Computed values

LDA (VWN) run on NiO in Fm-3m (remark: doubtful) finished: DOS near E_F (about ±0.4 eV) = 1.091 states/eV per atom, largest local magnetic moment (spin contribution) = 0.295 μB; vs measured: ordered moment = 1.77 μB (rocksalt (cubic), antiferromagnetic, for Ni)
vdW-DF2 run on ordered Hf0.5Zr0.5Ga in I-4m2, no. 119 finished: DOS near E_F (about ±0.4 eV) = 0.620 states/eV per atom
r2SCAN meta-GGA run on MnTi4 in I4/m, no. 87 finished: E_form = -0.06 eV per atom
PBEsol+DMFT run on Ni6PdGe4 in P3m1, no. 156 finished: long-time d-shell moment in the paramagnet (maximum over sites) = 0.151 μB, max. instantaneous d moment = 1.014 μB, quasi-particle mass in units of the bare band mass = 1.402